| Compound | Symmetry | Case | Functional | Remark | Result | experimental value |
|---|---|---|---|---|---|---|
| Ca2VO4 | - | thin (010)-oriented layer, film thickness ~14 Å, plane indexed on the ordered lattice, Mg replacing the outermost Ca atoms | r2SCAN | - | maximum local spin moment 1.032 Bohr magnetons | - |
| Mg4RhNi | P4/mmm | (110) surface, 4.4 Å film | TM | - | workfunction 3.80 eV | - |
| HfZrCS | P-6m2 | F substituting for S (next to 6 Hf), 1 in 8 | r²SCAN+D3(BJ) | - | substitution energy E_sub 0.36 eV | - |
| AuAl2 (purple gold) | - | thin (311)-oriented layer, ~13 Å thick, outermost Al replaced by In | r2SCAN | - | workfunction 4.57 eV | - |
| TaAs2 | C2/m | (010) surface, 8.4 Å film | PET-MAD-S 1.6 (machine-learned potential) | - | γ_surf 1.79 J m⁻² | - |
| TiVMoPt | F-43m | - | PET-MAD-S 1.6 (machine-learned potential) | without LO-TO splitting | maximum zone-center phonon frequency (no LO-TO splitting) 255 cm^-1 | - |
| NbRh | Pmma | (1 0 0) surface, 6.8 Å slab | SG4 | doubtful: it includes the strain energy of another functional's geometry | γ_surf 2.57 J m⁻² | - |
| B2 ruthenium monosilicide | - | silver at the silicon position (AgSi), 1/16 substitution | r2SCAN | - | a 2.926 Å; average of the 8 shortest interatomic distances from the doping site 2.644 Å; relative change in mean atomic volume 1.318 % | - |
| Ba3LaRu2O9 | P63/mmc | Re substituting for Ru, 1 in 4 | vdW-DF | doubtful: the moment doesn't fit the electron count, so bands are partly filled on this k-mesh | calculated HOMO-LUMO energy gap ΔEHL 0.000 eV | - |
| MgZn7SeTe7 | Pmm2 | - | HSE06 | - | average distance between Zn and its 4 nearest neighbours 2.648 Å | - |
| MnRh2Ga | Fm-3m | copper at the manganese position (CuMn), 1/8 substitution | MACE-MPA-0 (machine-learned potential) | - | substitution energy E_sub 0.53 eV | - |
| Y4InSnC2 | P-6m2 | lead at the indium position (PbIn), 1/4 substitution | r2SCAN | doubtful | substitution energy E_sub -0.68 eV | - |
| BaPd2Ge | P6_3/mmc | (11-20) surface, 6.6 Å slab | PBEsol | - | workfunction 3.22 eV | - |
| WPdNi2Ge2 | P4mm | neutral antisite germanium on the palladium sublattice (GePd), 24-site supercell, all Δμ = 0 relative to the elemental phases | PET-OMat-S (machine-learned potential) | - | formation enthalpy 1.43 eV | - |
| KLi2As | Pmmn | - | HSE06 | - | ΔHf -0.68 eV per atom | - |
| CrFeRh14 | P4/mmm | neutral rhodium vacancy (VRh) (site 2 of 5), periodic cell with 32 atoms | r2SCAN | doubtful | net spin magnetic moment per cell 8.471 Bohr magnetons | - |
| Co6CuAg2Al6 | Fmmm | - | BEEF-vdW | - | net spin moment 0.46 μB/atom | - |
| Y2PtSi3 | Fmmm | neutral Pt vacancy, 24-atom cell, from the pure elements | PBEsol | - | formation enthalpy 3.02 eV | - |
| Ga5AlSn | P4/mmm | - | r2SCAN | - | a 4.037 Å; unit-cell edge length c 8.452 Å | - |
| La3YIn4 | P4/mmm | neutral yttrium vacancy (VY), 32-site supercell, all Δμ = 0 relative to the elemental phases | PBEsol | - | formation enthalpy 1.52 eV | - |
| PdAsS | P2_13 | (0 0 1) surface, 11.8 Å slab | r²SCAN+SOC | doubtful: it includes the strain energy of another functional's geometry | γ_surf 0.49 J m⁻² | - |
| ordered AlAs0.5Sb0.5 | Pmm2 | - | r2SCAN | - | a 4.193 Å; length of lattice vector b 12.63 Å; unit-cell edge length c 5.897 Å | - |
| ZrSiO4 (zirconium orthosilicate) | Pmn2_1 | - | PBEsol | - | B0 69 GPa | ZrSiO4 (I41/amd): bulk modulus = 229.3 GPa (single crystal, 295 K, Voigt-Reuss-Hill average of measured adiabatic elastic constants) |
| Mo4S5Te3 | Pm | neutral S interstitial, 24-atom cell | HSE06+D3(BJ) | - | calculated widest gap in the density of states around EF 0.739 eV; calculated HOMO-LUMO energy gap ΔEHL 0.739 eV | - |
| CoPTe | Pca2_1 | (1 0 0) surface, 5.8 Å slab | r2SCAN | - | mean nearest-neighbour distance 2.262 Å; slab thickness between the outermost nuclei 4.451 Å; shortest nearest-neighbor distance 2.128 Å | - |
| Zr4NbC4 | I4/m | (0 0 1) surface, 7.0 Å slab | r2SCAN | - | mean nearest-neighbour distance 2.216 Å; slab thickness between the outermost nuclei 4.725 Å; shortest nearest-neighbor distance 2.194 Å | - |
| MgLaPd2Ge2 | P-3m1 | - | r²SCAN+SOC | - | average volume per atom 19.5 Å³ per atom | - |
| Sc4TiO4Se4 | C2/m | - | MACE-MPA-0 (machine-learned potential) | - | G_Hill 36.27 GPa; aggregate Young's modulus Y (VRH) 94.49 GPa; Poisson's ratio (Voigt–Reuss–Hill average) 0.303; aggregate compressional wave velocity VP 5.272 km s⁻¹; transverse elastic wave velocity in the polycrystal 2.805 km s⁻¹; θD from the mean sound velocity 364.1 K | - |
| Ca4MgAg5 | P4/mmm | Sn substituting for Mg, 1 in 4 | PBEsol | - | D(E) averaged from about 0.4 eV below to about 0.4 eV above EF 0.536 states/eV per atom | - |
| Pd7SnGe2 | I4/mmm | (1 0 0) surface, 8.0 Å slab | mBEEF | - | D(E) averaged from about 0.2 eV below to about 0.2 eV above EF 0.432 states/eV per atom | - |
| HfRhNiZn | I-4m2 | - | r²SCAN+rVV10 | - | D(E) averaged from about 0.2 eV below to about 0.2 eV above EF 0.316 states/eV per atom; ⟨vF⟩ 6.203 10⁵ m/s | - |
| SrCuMnGe2 | I-4m2 | - | PBEsol | - | transverse elastic wave velocity in the polycrystal 2.726 km s⁻¹; θD from the mean sound velocity 340.7 K | - |